Computed values

compound & space group & case & experiment & theory & calculated E_gap [eV] \\
\hline
MoAu6Zn & P4/mmm & - & - & r2SCAN-L & 0.00 \\
In3SbSe2 & Fmmm & - & - & HSE06 & 0.00 \\
rhombohedral In2Al3P3Sb2 & R3m & - & - & PBEsol & 0.00 \\
cubic Rh3Sn & Pm-3m & - & - & HSE06 & 0.00 \\
β-SeO2 & Pmc21 & +1.6% biaxial strain in the (001) plane, other dimensions held & - & TPSS & 3.72 \\
orthorhombic PtPdAg4 & Pmmm & - & - & PBEsol & 0.00 \\
tetragonal Pb2SSe & I4_1/amd & at 3 GPa & PbS0.5Se0.5 (alloy, Fm-3m) at ambient pressure: band gap 0.33 eV (300 K) & r2SCAN-L & 0.51 \\
monoclinic BaLaTeS & C2/m & - & - & optB86b-vdW & 0.00 \\
Cd4HgSeTe4 & I-4m2 & - & - & SOGGA & 0.26 \\
orthorhombic Sr2Ru4Si2AsP & Amm2 & - & - & LDA & 0.00 \\
rhombohedral SrCaO2 & R-3m & biaxially strained by -4.5% in the (11-20) plane & - & r2SCAN & 3.64 \\
hexagonal RbCsSc2Se4 & P-6m2 & - & - & TM & 1.43 \\
tetragonal TaMo8 & I4/mmm & applied [001]–[100] shear of +2.25% & - & v2-sregTM & 0.00 \\
orthorhombic InPS3 & Immm & - & - & vdW-DF3-opt2 & 1.27 \\
L10 AuCu & - & ε_[110] = +2%, uniaxial & - & rVV10+SOC & 0.00 \\
SrHfO3 & R3c & on the lattice of CaHfO3 & unstrained SrHfO3 (cubic perovskite, Pm-3m): band gap 6.1 eV & r2SCAN & 4.83 \\
Sn3PO4F3 & R3 & - & band gap 4.31 eV (powder, 295 K, diffuse reflectance) & HSE06 & 4.88 \\
monoclinic Rb2AcLaSe4 & P2/m & lattice fixed to that of K2AcLaSe4 & - & HSE06 & 3.11 \\
hexagonal CsY2TlTe4 & P-6m2 & - & - & r2SCAN & 1.44 \\
Na2LiZr3Rh3Sn3 & Imm2 & - & - & HISS & 1.64 \\
monoclinic CdSbO2F & P2_1/m & - & - & MS-PBEl & 2.41 \\
hexagonal MgYCu2 & P6_3/mmc & - & - & MS-B86bl & 0.00 \\
monoclinic Ga4SiO8 & C2/m & biaxially strained by +4.5% in the (001) plane & - & HSE06 & 3.89 \\
Ti2CuSn & P4/mmm & - & - & HSE06 & 0.00 \\
HP3-silicon disulfide & - & - & - & HSE06+D3(BJ) & 4.05 \\
hexagonal YAu2Zn3 & P6/mmm & lattice fixed to that of YNi2Zn3 & - & HISS & 0.00 \\
monoclinic Lu3ScN2O3 & Cm & - & - & HSE06 & 3.22 \\
In3PAsN & Imm2 & - & - & PBEsol & 0.00 \\
stannite Ag2CdSnS4 & - & - & - & HSE06 & 1.36 \\
tetragonal Ga4AlP4As & I-4m2 & - & - & HSE06 & 2.11 \\
monoclinic TaNbAsP & Pc & biaxially strained by +1.5% in the (010) plane & - & BLYP & 0.00 \\
tetragonal Ti2Pt2Ni2InAl & P-4m2 & ε_[001] = +1%, uniaxial & - & r2SCAN & 0.00 \\